Calculated properties

Task: estimate the DFT-r2SCAN result for ScNbSi2O8 [I-4m2].
Answer: mean phonon frequency ⟨ω⟩ for Sc atoms 292 1/cm, mean phonon frequency ⟨ω⟩ for Nb atoms 260 1/cm, mean phonon frequency ⟨ω⟩ for Si atoms 594 1/cm and mean phonon frequency ⟨ω⟩ for O atoms 510 1/cm

Task: estimate the DFT-r2SCAN result for TiMgSiO₅ [Cc].
Answer: maximum thickness-shear electromechanical coupling coefficient k² 28.7 %, largest effective transverse piezoelectric coefficient of a clamped film 5.17 C m⁻² and largest energy harvesting figure of merit e31,f²/ε 42.1 GPa

Task: estimate the r2SCAN+U+rVV10 result for NiBr2 [R-3m] (at 300 K).
Answer: median vg of heat-carrying phonons along the κ_max direction 1.8 km s⁻¹ and median phonon lifetime (heat-carrying modes, κ_max direction) 8.8 ps

Task: estimate the DFT-r2SCAN result for C15 Laves phase Pt₂Ba.
Answer: unscreened plasma frequency 3.4 eV, square root of the mean-square Fermi velocity 0.46 ×10⁶ m/s, total density of states at EF (spin up + spin down) 0.43 per eV per atom, EPC constant λ 0.34, electron-phonon coupling parameter for transport 0.31 and phonon energy ħω where cumulative λtr(ω) reaches λtr/2 10 meV

Experimentally, Fe2SrO4 (P21/c) has a volume of 14.32 Å³/atom (diffraction).
Task: estimate the r2SCAN+U result for Fe₂SrO₄ [P2₁/c].
Answer: mean atomic volume 14 Å³ per atom

Task: estimate the DFT-r2SCAN result for Ca3Y3AgS8 [R-3m].
Answer: vibrational contribution to the free energy at 50 K 32 meV atom⁻¹, vibrational contribution to the free energy at 100 K 28 meV atom⁻¹, vibrational contribution to the free energy at 200 K 9 meV atom⁻¹, vibrational contribution to the free energy at 298 K -21 meV atom⁻¹, vibrational contribution to the free energy at 600 K -156 meV atom⁻¹ and vibrational contribution to the free energy at 1000 K -394 meV atom⁻¹

Task: estimate the r2SCAN+U result for InMnO₃ [P6₃/mmc] (remark: has imaginary modes).
Answer: softest phonon mode frequency (negative if unstable) -41 1/cm and frequency of the highest phonon mode 721 1/cm

Task: estimate the DFT-r2SCAN result for NaYP2O7 [P21] (remark: signs depend on the cell's orientation).
Answer: piezoelectric strain coefficient d14 11.6 pC/N, piezoelectric strain coefficient d16 -1.3 pC/N, piezoelectric strain coefficient d21 -2.4 pC/N, piezoelectric strain coefficient d22 -5.3 pC/N, piezoelectric strain coefficient d23 7.2 pC/N and piezoelectric strain coefficient d25 6.6 pC/N